Simulation summary

| Crystal | Space group | Case | Theory | Remark | Result | observed |
|---|---|---|---|---|---|---|
| K2Zn3P2Br2 | Ima2 | - | DFT (PBE) | - | effective mass of electrons 0.28 m0 | - |
| ScCuF2Cl2 | P4mm | - | PBE+D3(BJ) | - | cell parameter a 3.536 Å; length of lattice vector c 7.956 Å; density 3.630 g cm⁻³; average nearest-neighbor distance 2.247 Å | - |
| GaInSc2O6 | R3 | +1.2% uniaxial strain along [11-20] | DFT (PBEsol) | - | average transverse strain -0.401 % | - |
| MnTaSi | P-62m | - | DFT (PBE) | - | density of states within about 0.2 eV of the Fermi energy 0.569 states/eV per atom; spin polarization near EF 41.68 %; maximum local spin moment 0.645 μB | - |
| AlSc3N4 | Cm | - | optB88-vdW | - | directionally averaged hole effective mass (harmonic mean) 0.388 m0 | - |
| WNbSe4 | - | 2D form, +1% biaxial strain in its plane | vdW-DF | - | vacuum work function 5.52 eV | - |
| GaCuSeTe | Cc | -1% biaxial strain in the (100) plane | DFT (PBE) | - | cell parameter a 8.338 Å; lattice constant b 8.246 Å; length of lattice vector c 7.085 Å; density 5.628 g cm⁻³; average nearest-neighbor distance 2.480 Å; minimum distance from Cu to its nearest neighbors 2.431 Å | - |
| BiPb2ScO6 | Fm-3m | - | DFT (LDA) | doubtful | directionally averaged hole effective mass (harmonic mean) 1.941 m0 | - |
| Sn4SSe2Te | Pm | - | DFT (LDA) | - | calculated electronic band gap 0.40 eV | - |
| rock-salt MgS | Fm-3m | +3% biaxial strain in the (001) plane | PBE+D3 | without LO-TO splitting | maximum zone-center phonon frequency (no LO-TO splitting) 283 1/cm | unstrained MgS (Fm-3m): highest zone-centre phonon = 240 cm⁻¹ (infrared spectroscopy) |
| ZrHfO4 | P-4m2 | - | AM05 | - | effective mass of electrons 0.81 m0 | - |
| 2H-WSe2 | - | -1.2% uniaxial strain along [0001] | DFT (r2SCAN) | - | calculated min. direct gap 1.661 eV | unstrained WSe2 (P63/mmc): smallest direct gap = 1.62 eV (spectroscopic ellipsometry) |